| crystal | space group | system | method | remark | result | expt. |
|---|---|---|---|---|---|---|
| α-quartz GeO2 | P3121 | - | DFT (PBE) | - | lowest optical phonon at the zone centre (negative if imaginary) 111.5 cm⁻¹; mean electronic relative permittivity 3.125; long-wavelength refractive index (mean over directions) 1.768; birefringence (extraordinary less ordinary index) 0.030 | refractive index = 1.735 (quartz), size of the birefringence = 0.04 (hexagonal); GeO2 (P42/mnm): electronic permittivity = 4.4 (along c) |
| ThCr2Si2-type Co$_2$BaAs$_2$ | - | - | RPBE | - | density of states within about 0.2 eV of the Fermi level 0.689 states/eV per atom; spin polarisation near the Fermi level 29.85 %; largest spin moment on one atom 0.593 μB | - |
| AuGaOS | P3m1 | - | SevenNet-l3i5 (machine-learned potential) | without LO-TO splitting | highest zone-center phonon frequency 335 cm-1 | - |
| SnSiO$_4$ | Cmmm, orthorhombic | +6.75% shear strain between [100] and [010] | GW (G0W0 from LDA) | - | calculated band gap 4.32 eV | - |
| MgOsYLu | F$\bar{4}$3m, cubic | -0.8% uniaxial strain along [110] | revPBE | - | density of states within about 0.2 eV of the Fermi level 0.600 states/eV per atom; mean Fermi velocity 4.538 10⁵ m/s | - |
| lithium tantalate (LiTaO$_3$) | P4/mbm, tetragonal | - | r2SCAN+rVV10 | doubtful: it includes the strain energy of another functional's geometry | formation energy -2.91 eV/atom | LiTaO3 (rhombohedral, R3c): formation enthalpy = -1416 kJ/mol (powder, 298 K, oxide melt solution calorimetry with thermochemical cycle) |
| PbTi$_2$SrO$_6$ | P4/mmm, tetragonal | at 2 GPa | PET-OMAD-S (machine-learned potential) | - | volume 11.8 Å³/atom | - |
| chalcopyrite copper indium telluride | - | - | HSEsol | - | calculated smallest direct gap 0.913 eV | band gap = 0.94 eV (chalcopyrite, single crystal, 1.1e+17 carriers per cm³, 300 K, p-type, as-grown with slight In excess, optical absorption) |
| GeC | Pm | +1% uniaxial strain along [100] | DFT (PBE) | - | lattice constant a 5.066 Å; lattice constant b 2.809 Å; lattice constant c 7.485 Å; density 5.541 g/cm³; mean distance to the nearest neighbour 1.830 Å; shortest distance from Ge to its first shell of neighbours 2.047 Å | - |
| CuAu-ordered GaAlN2 | P-4m2 | - | r2SCAN meta-GGA | - | density 4.754 g/cm³; mean distance to the nearest neighbour 1.906 Å; lattice constant a 3.138 Å; lattice constant c 4.423 Å; shortest distance from Ga to another atom 1.948 Å | - |
| TlCu$_2$Se$_2$ | I4/mmm, tetragonal | - | revPBE | - | density of states within about 0.2 eV of the Fermi level 0.568 states/eV per atom | - |
| GeBi$_4$Te$_7$ | P$\bar{3}$m1, trigonal | -2.25% uniaxial strain along [1-100], other dimensions held | HSE06@PBE | - | calculated band gap 0.63 eV | unstrained GeBi4Te7 (P-3m1): band gap = 0.22 eV (0 K) |
| Ti$_2$ScKO$_6$ | Amm2, orthorhombic | on the lattice of KScZr2O6 | r2SCAN meta-GGA | - | mean electron effective mass 2.59 m_e | - |
| perovskite-type Rh$_3$LaB | - | +2.25% uniaxial strain along [001] | MACE-MPA-0 (machine-learned potential) | - | lowest optical phonon at the zone centre (negative if imaginary) 88.39 cm⁻¹ | - |
| La$_2$Li$_2$Si$_3$O$_{10}$ | I4/mmm, tetragonal | - | MACE-MPA-0 (machine-learned potential) | - | lowest optical phonon at the zone centre (negative if imaginary) -217.5 cm⁻¹ | - |
| Ti$_2$ZrHfN$_4$ | Pmmm, orthorhombic | - | revPBE | - | density of states within about 0.2 eV of the Fermi level 0.403 states/eV per atom | - |
| zinc metastannate (ZnSnO$_3$) | R3m, rhombohedral | - | MACE-MPA-0+D3(BJ) (machine-learned potential) | - | shear modulus (Hill average) 37.16 GPa; Young's modulus (Hill average) 103.6 GPa; elastic constant C11 223.6 GPa; elastic constant C12 156.2 GPa; elastic constant C13 137.6 GPa; elastic constant C33 177.2 GPa | - |
| cubic lanthanum aluminate | - | +2% biaxial strain in the (111) plane, other dimensions held | PBE+D4 | - | mean electron effective mass 0.59 m_e | - |
| TaNbC | P-3m1 | +0.75% biaxial strain in the (11-20) plane | DFT (PBE) | - | calculated band gap 0.00 eV | - |
| GaSi$_2$ | P$\bar{3}$m1, trigonal | - | WC | - | volume 16.0 Å³/atom | - |
| InScN2 | I-42d | - | DFT-LDA | - | calculated smallest direct gap 2.324 eV | - |
| GeSiO$_4$ | Cmmm, orthorhombic | -0.5% biaxial strain in the (100) plane | PET-OMAD-S (machine-learned potential) | - | volume 8.5 Å³/atom | - |
| Al$_2$Co$_9$Ge | P$\bar{3}$m1, trigonal | - | SevenNet-l3i5 (machine-learned potential) | - | volume 11.4 Å³/atom | - |
| FeBa$_3$Ge$_5$O$_{14}$ | P1, triclinic | - | PBE+U | - | net magnetic moment 0.17 μB/atom | - |
| ScPb2NbO6 | P4/mmm | - | r2SCAN meta-GGA | - | calculated band gap 1.79 eV | ScPb2NbO6 (alloy, Pm-3m): band gap = 3.2 eV (optical absorption edge) |
| B$_3$N$_2$P | Amm2, orthorhombic | - | PBE+D3(BJ) | - | mean electron effective mass 0.21 m_e | - |
| Hf$_2$ZnCdO$_6$ | R3, rhombohedral | - | DFT (PBEsol) | without LO-TO splitting | highest zone-center phonon frequency 662 cm-1 | - |
| hexavanadium tridecaoxide (V$_6$O$_{13}$) | C2/m, monoclinic | -1.5% biaxial strain in the (001) plane, other dimensions held | DFT (PBE) | doubtful | energy relative to the unstrained cell 7.878 meV/atom | - |
| α-cristobalite SiO2 | P41212 | +1% uniaxial strain along [110] | non-SCC DFTB (tight binding) | - | volume 13.7 Å³/atom | unstrained SiO2 (P41212): volume = 14.27 Å³/atom (296 K, diffraction) |
| Mo$_2$W$_3$Ta | Cm, monoclinic | -3% uniaxial strain along [010] | r2SCAN meta-GGA | - | lattice constant a 9.657 Å; lattice constant b 4.378 Å; lattice constant c 5.566 Å; density 16.00 g/cm³; mean distance to the nearest neighbour 2.706 Å; shortest distance from Mo to its first shell of neighbours 2.708 Å | - |
| GaInPAs | R3m, rhombohedral | -2.4% biaxial strain in the (0001) plane | DFT-LDA | - | strain normal to the (0001) plane 1.361 % | - |
| Al$_2$SeS | P3m1, trigonal | +4.5% biaxial strain in the (0001) plane, other dimensions held | HSE06@PBE | - | calculated smallest direct gap 2.287 eV | - |